First-principles data

At the r2SCAN-L level, CaGe2Pd4 in P4_2/mnm (remark: doubtful: it includes the strain energy of another functional's geometry) shows an enthalpy of formation of -0.62 eV per atom.
At the r²SCAN level, a BInP2(11-20) slab in R3m (5.4 Å film) shows a mean density of states in a window of roughly ±0.2 eV centred on EF of 0.240 states/eV per atom.
According to PET-MAD-S 1.6 (machine-learned potential), the (11-20) surface of FrLuS2 in R-3m (9.9 Å film) has an E_surf of 0.53 J/m².
At the WC level, Co2Al5 in P63/mmc shows a mean density of states in a window of roughly ±0.4 eV centred on EF of 0.282 states/eV per atom.
According to r2SCAN+SOC, substitutional Se on the Br site (site 2 of 2) in Br4F2Rb2Ta in C2/m (1 in 16) has a mean density of states in a window of roughly ±0.4 eV centred on EF of 0.259 states/eV per atom.
At the GGA-PBEsol level, LiMgInO3 in Imm2 shows a B0 of 133 GPa.
At the MS0 level, a CoGeZr(100) slab in P4/nmm (9.5 Å film) shows a mean density of states in a window of roughly ±0.2 eV centred on EF of 0.604 states/eV per atom.
At the r2SCAN+D3(BJ)-ATM level, ordered Cs0.5Rb0.5InO in Cm shows a cell volume per atom of 26.2 Å³ per atom.
According to HSE06, substitutional Ni on the Cu site in CuIrZn6 in Pmm2 (1 in 4) has a mean density of states in a window of roughly ±0.4 eV centred on EF of 0.236 states/eV per atom.
At the optB88-vdW level, the (010) surface of Sr3Mg2Al4 in C2/m (4.8 Å film) shows a mean density of states in a window of roughly ±0.2 eV centred on EF of 0.533 states/eV per atom.
At the HISS level, a Ga2MgTe4(101) slab in I-42m (21.4 Å film) shows an electron affinity (EA) of 4.27 eV.
At the HSE06 level, a (11-20) film of GdPPt (about 10 Å thick, with La for the outermost Gd) shows a magnetization M of 1.42 μ_B/atom.
According to PBEsol+DMFT, F12FeMn3Sn2 in C2 has a theoretical Eg of 4.23 eV.
At the GGA-PBEsol level, Hf substituting for Cu in CuBC4N4 in P-43m (1 in 4) shows a total spin magnetic moment of the cell of 1 μ_B and a maximum local spin moment of 0.179 μ_B.
At the TM level, a MoO4Zr(110) slab in I4_1/amd (3.5 Å film) shows an ionization potential (IP) of 3.45 eV.
According to LDA, Cs2FeH6Mg in P-3m1 has a cell volume per atom of 15.0 Å³ per atom.
According to r²SCAN, the (100) surface of Ca2Al3 in Fdd2 (5.1 Å film) has an average nearest-neighbour interatomic distance of 2.839 Å, a height difference between the highest and lowest nuclei in the film of 3.989 Å and a min. internuclear distance of 2.634 Å.
At the SG4 level, Ag substituting for Pt in La2PtCu3 in Fmmm (1 in 6) shows a mean density of states in a window of roughly ±0.4 eV centred on EF of 0.638 states/eV per atom.
According to WC, a half-Heusler LiMgN(110) slab (5.3 Å film) (remark: doubtful: it includes the strain energy of another functional's geometry) has an E_surf of 1.48 J/m².
At the GGA-PBEsol level, substitutional Ag on the Pd site (site 4 of 4) in In2Pd9Y in P4/mmm (1 in 18) shows a mean density of states in a window of roughly ±0.4 eV centred on EF of 0.621 states/eV per atom.
At the r2SCAN+SOC level, the (110) surface of HfTiNbSi6 in Imm2 (9.1 Å film) shows a theoretical Eg of 0.00 eV.
According to HSE06, a Co4NiPd2Pt3(110) slab in P4/mmm (7.5 Å film) (remark: doubtful: the cells may be in different spin or electronic states, so their differences needn't come from the stated change) has a mean density of states in a window of roughly ±0.2 eV centred on EF of 0.316 states/eV per atom, a spin polarization around the Fermi energy of -37.65 % and a maximum local spin moment of 2.510 μ_B.
According to HSE06, a BaCoO5Ta(110) slab in C2/c (10.6 Å film) has a maximum local spin moment of 2.956 μ_B.
At the HSE06 level, a sheet of ordered Sn0.5Ge0.5Se in P2_1/m (1 layer) shows a theoretical minimum vertical band gap of 1.846 eV.
According to r²SCAN, substitutional Zn on the Pd site (site 2 of 5) in Al3NbPd12 in P4/mmm (4.17% Zn) has a mean density of states in a window of roughly ±0.4 eV centred on EF of 0.359 states/eV per atom.
According to MACE-MPA-0 (machine-learned potential), B4AsP3 in P-43m has an enthalpy of formation of -0.31 eV per atom.
According to N12, substitutional Pb on the Li site in LiO8W2Y in P2/c (1 in 4) has a total spin magnetic moment of the cell of 1 μ_B and a maximum local spin moment of 0.211 μ_B.
At the WC level, substitutional Bi on the Sn site in MoNbSn4 in I4/mcm (1 in 16) shows a mean density of states in a window of roughly ±0.4 eV centred on EF of 0.599 states/eV per atom.
At the SG4 level, SnZrS3 in Pnma shows a theoretical minimum vertical band gap of 1.027 eV. In experiments on it, the band gap is 1.21 eV (powder, optical measurement).
According to WC, an AgLaSb2(100) slab in P4/nmm (8.8 Å film) (remark: doubtful) has a work function φ of 3.89 eV.
At the HSE06 level, Al4Nb2Ni3Ru3 in P1 shows a mean density of states in a window of roughly ±0.4 eV centred on EF of 0.337 states/eV per atom.
At the GGA-PBEsol level, Fe2Pt3Rh4 in C2/m (remark: not the ground state) shows an average distance d_avg from Rh to the 12 nearest atoms of 2.682 Å.